Simulation summary

SmNi2Sn2 in P4/nmm / r2SCAN (remark: 4f levels left out) / calculated energy gap: 0.00 eV
Ca2InN in Cmcm / HSE06 / calculated energy gap: 0.00 eV [experimental value: band gap = 0 eV (a metal, no gap)]
LiBiGe3Te5 in Cm / HSE06 / calculated energy gap: 0.95 eV
Ag8Zn3NiSc4F28 in P-1 / HSE06 / calculated energy gap: 4.04 eV
Mg2ZnS3 in Cc / HSE06 / calculated energy gap: 4.07 eV
Sr3Al2P4 in C2/c / DD-r²SCANH with spin-orbit coupling / calculated energy gap: 2.25 eV
TlZrF5 in P2_1/c / HSE06 / calculated energy gap: 5.92 eV
Ca2PtCu in P2_1/m / r2SCAN / calculated energy gap: 0.00 eV